Simulation summary

Crystal, Symmetry, System, expt., Method, Remark, Result
hexagonal Y3CuGeS7, "P63, hexagonal", -, "a = 9.835, c = 5.765 Å (hexagonal)", HSE, -, lattice constant a 9.842 Å; c-axis length 5.812 Å
BaRuIrAs2, -, "thin (100)-oriented layer, t ≈ 8 Å, outermost Ru atoms replaced with Rh", -, HSE, -, calculated band gap 0.00 eV
triclinic AuCu5Sn5Bi, "P1, triclinic", "neutral native Au interstitial, 24-site supercell", -, HSEsol, -, "near-Fermi-level density of states (DOS, window half-width ≈ 0.4 eV) 0.294 states/eV per atom"
monoclinic ordered Cd0.5Hg0.5Te0.5S0.5, "Cc, monoclinic", -, -, HSE, -, cell volume per atom 30.2 Å³/atom
monoclinic V3SnO8, "P2, monoclinic", "Ta on the vanadium site (site 2 of 3), 1 of 6 replaced", -, MS0, -, "near-Fermi-level density of states (DOS, window half-width ≈ 0.4 eV) 0.109 states/eV per atom; near-E_F spin polarization 99.88 %; total magnetic moment per cell 6 μ_B; largest on-site spin moment 1.694 μ_B"
tetragonal Tl2ZnSnSe4, "I-42m, tetragonal", -, -, HSE, -, calculated maximum gap around the Fermi energy 1.109 eV; calculated energy gap between occupied and unoccupied states 1.109 eV
rhombohedral Cu4Zn3, "R-3, rhombohedral", -, -, GGA-PBEsol, -, "near-Fermi-level density of states (DOS, window half-width ≈ 0.4 eV) 0.260 states/eV per atom"
(010) orthorhombic ordered CdS0.5Se0.5 surface, "Pmmn, orthorhombic", t_film = 11.0 Å, -, HSE, -, VBM depth below vacuum 5.50 eV
famatinite Cu3SbS4, I-42m, "Zr substituting for Sb, 1 in 4", -, GGA-PBEsol, -, energy of substitution -3.41 eV
Ga2SSeTe, Cc, "(010) surface, 6.9 Å film", -, HSE, -, conduction band minimum below the vacuum level 4.07 eV
ZrIrCoZn, F-43m, "(110) surface, 10.8 Å film", -, MS-PBEl, -, vacuum work function 4.24 eV
tetragonal Rb2TiCl4Br2, "I4/mmm, tetragonal", -, -, GGA-PBEsol, without LO-TO splitting, ω_max(Γ) 332 cm-1
(110) monoclinic IrBiP surface, "P21/c, monoclinic", t_film = 8.6 Å, -, vdW-DF3-opt1, -, vacuum work function 4.40 eV
monoclinic MnRu4Ir, "Pm, monoclinic", -, -, TASK, -, net magnetization 0.35 μ_B/atom
tetragonal Cr5Ir, "P4/mmm, tetragonal", -, -, r²SCAN, doubtful, lattice constant a 2.955 Å; c-axis length 9.044 Å
trigonal Zr3IrRhAuZn3, "P3, trigonal", "Ag on the Ir site, 1 of 6 replaced", -, GGA-PBEsol, -, "near-Fermi-level density of states (DOS, window half-width ≈ 0.4 eV) 0.610 states/eV per atom"
tetragonal TaNi2AlGe2, "I4mm, tetragonal", -, -, LDA, doubtful: it includes the strain energy of another functional's geometry, enthalpy of formation -0.25 eV atom⁻¹
(100) tetragonal ScNi2P2 surface, "I4/mmm, tetragonal", t_film = 7.4 Å, -, vdW-DF-cx, -, vacuum work function 4.38 eV
monoclinic ordered In0.6Ga0.4P, "Cm, monoclinic", -, -, PBE0-1/3, -, calculated band gap 2.63 eV
orthorhombic Cs2MnSnTe4, "Fddd, orthorhombic", -, -, HSE, -, net magnetization 0.62 μ_B/atom
monoclinic ordered Sr0.5Ca0.5N2, "C2, monoclinic", "Lu on the Sr site, 1 of 4 replaced", -, r²SCAN, -, "near-Fermi-level density of states (DOS, window half-width ≈ 0.4 eV) 0.428 states/eV per atom"
tetragonal CdSn3Se4, "P4/mmm, tetragonal", -, -, GGA-PBEsol, -, cell volume per atom 25.4 Å³/atom
tetragonal AgAuIn4, "I422, tetragonal", -, -, PET-OMat-S (machine-learned potential), -, compression modulus 54 GPa
(001) α-sodium metathioantimonite surface, -, t_film = 8.5 Å, -, GGA-PBEsol, -, surface energy γ 0.26 J m⁻²
hexagonal Mn3Ge, "P63/mmc, hexagonal", -, "ordered moment 2.4 μB (D0_19, for Mn, 77 K, composition Mn3.4Ge)", HSE, -, "near-Fermi-level density of states (DOS, window half-width ≈ 0.4 eV) 0.523 states/eV per atom; near-E_F spin polarization -49.89 %; largest on-site spin moment 3.993 μ_B"
scheelite-type calcium molybdenum oxide, "I41/a, tetragonal", "Ir on the Ca site, 1 of 8 replaced", "undoped CaMoO4 (I41/a): band gap 3.87 eV (powder, optical band gap)", r²SCAN, -, calculated maximum gap around the Fermi energy 1.221 eV; calculated energy gap between occupied and unoccupied states 1.221 eV
tetragonal ordered TaVGe0.5Si0.5, "P4mm, tetragonal", "Sb on the Ge site, 1 of 4 replaced", -, LDA, doubtful: it includes the strain energy of another functional's geometry, energy of substitution 1.80 eV
tetragonal ordered Cd0.875Zn0.125O, "P4/mmm, tetragonal", "In on the Cd site (site 3 of 4), 1 of 14 replaced", -, optPBE-vdW, -, "near-Fermi-level density of states (DOS, window half-width ≈ 0.4 eV) 0.040 states/eV per atom"
BiCrS3, P-1, "Ti substituting for Bi, 1 in 6", -, B3PW91, -, total magnetic moment per cell 19 μ_B; largest on-site spin moment 3.156 μ_B
Sc8In2AlGa, Imm2, -, -, HSE, -, cell volume per atom 22.1 Å³/atom
trigonal HfSi2C3, "P3m1, trigonal", "Ta on the Si site (site 3 of 4), 1 of 16 replaced", -, r²SCAN+rVV10, doubtful: the result may have an error that comes from the set-up or the analysis, largest on-site spin moment 0.066 μ_B
(010) orthorhombic MnFeB2 surface, "Amm2, orthorhombic", t_film = 8.7 Å, -, GGA-PBEsol, -, vacuum work function 4.71 eV